Simulation summary

When an ultrathin sheet of molybdenum disulfide is calculated with HSE06@PBE, the calculated electronic band gap is 2.39 eV.
When tantalum pentoxide [#12] is calculated with optB86b-vdW, the calculated electronic band gap is 3.16 eV. Experimentally, Ta2O5 (phase not stated) has a band gap of 3.9 eV.
We ran PBE+D3(BJ) on ordered KGaS0.25Se1.75 [#156] and found that its calculated electronic band gap is 0.00 eV.
When LiVF3 [P63/mmc] is calculated with HSE06 hybrid DFT (remark: not the ground state), the calculated electronic band gap is 2.53 eV.
When MnSe2O6 [#14] (ε = +3% along [001], all other strain components zero) is calculated with r2SCANh, the calculated electronic band gap is 2.60 eV.
We ran GW (G0W0 from LDA) on c-hafnium oxide and found that its calculated electronic band gap is 5.53 eV. Experiment gives HfO2 (phase not stated) a band gap of 5.5 eV (bulk).
When Ta2NbN3 [P-3m1] is calculated with GGA-PBE, the calculated electronic band gap is 0.00 eV.
We ran GW (G0W0 from PBE) on Si3Ge2Sn [#156] and found that its calculated electronic band gap is 0.61 eV.
We ran GGA-PBEsol on CaH12O6Br2 [P321] and found that its calculated electronic band gap is 4.15 eV.
When FeCoB2 [Pmn21] (-1.5% biaxial strain in the (010) plane, other dimensions held) is calculated with GGA-PBE, the calculated electronic band gap is 0.00 eV.
When HfSSe [P2/m] (-0.5% uniaxial strain along [001]) is calculated with HSE06@PBE, the calculated electronic band gap is 1.15 eV.
We ran GW (G0W0 from PBEsol) on zinc-blende BP [F-43m] and found that its calculated electronic band gap is 1.84 eV. In the lab, it shows a band gap of 2.0 eV (298 K).
We ran PBE0 on ordered In0.5Al0.5N [#156] and found that its calculated electronic band gap is 2.65 eV. In the lab, In0.5Al0.5N (alloy, wurtzite, P63mc) shows an optical gap of 2.56 eV (film, sputtered on sapphire, degenerate n-type 10^20-10^21 cm-3, Burstein-Moss shifted).
We ran GW (G0W0 from PBE) on AgNO2 [Imm2] and found that its calculated electronic band gap is 3.08 eV.
When zinc blende ZnTe is calculated with HSE06 hybrid DFT, the calculated electronic band gap is 2.07 eV. Experimentally, it has a band gap of 2.26 eV (cubic, 300 K).
When ordered PtNiGe0.5Si1.5 [#6] ((010) in-plane biaxial strain of +2%) is calculated with LAK, the calculated electronic band gap is 0.00 eV.
We ran HSE06 hybrid DFT on ZrCeBa2O6 [#123] and found that its calculated electronic band gap is 4.40 eV.
When β-NaS [P63/mmc] (+3% biaxial strain in the (11-20) plane) is calculated with GW (G0W0 from PBEsol), the calculated electronic band gap is 2.67 eV.
When B2NAs [P-6m2] (on the lattice of B2NP) is calculated with DFT-LDA, the calculated electronic band gap is 0.20 eV.
We ran GGA-PBEsol on Sn2Au7Rb4 [#166] and found that its calculated electronic band gap is 0.00 eV.
When ice VIII (water) ((001) in-plane biaxial strain of -1%) is calculated with HSE06@PBE, the calculated electronic band gap is 7.34 eV. Experimentally, unstrained H2O (ice, P63/mmc) has an optical gap of 7.4 eV (ultraviolet absorption edge).
When Ga2Si2O7 [#227] (at p = 6 GPa) is calculated with PW91, the calculated electronic band gap is 1.85 eV.
When an ultrathin sheet of ordered W0.5Mo0.5O3 is calculated with HSE06 hybrid DFT, the calculated electronic band gap is 1.06 eV.
When RuNiCo2 [P4/mmm] is calculated with WC, the calculated electronic band gap is 0.00 eV.
We ran GGA-PBEsol on Hg8STe7 [Pmmm] and found that its calculated electronic band gap is 0.00 eV.
We ran WC on CrWO6 [#123] ((001) in-plane biaxial strain of -1%) and found that its calculated electronic band gap is 0.00 eV.
We ran GGA-PBE on L10 GaMn (under biaxial strain of +1.5% in the (001) plane, other dimensions fixed) and found that its calculated electronic band gap is 0.00 eV.
We ran GGA-PBE on InGaN2 [Pmc21] and found that its calculated electronic band gap is 0.57 eV. Measurements on In0.5Ga0.5N (alloy, wurtzite, P63mc) find a band gap of 1.75 eV (film, 295 K, optical absorption).
When tungsten triselenide [#14] is calculated with HSE06 hybrid DFT, the calculated electronic band gap is 0.00 eV.
We ran HSEsol on lithium orthoantimonate [#31] (in the Li3AsO4 lattice) and found that its calculated electronic band gap is 4.52 eV.
When elpasolite CLLC [#225] is calculated with r2SCAN meta-GGA, the calculated electronic band gap is 5.23 eV.
We ran HSE06@PBE on ordered AlP0.5As0.5 [#160] (under biaxial strain of +2% in the (0001) plane, other dimensions fixed) and found that its calculated electronic band gap is 2.15 eV.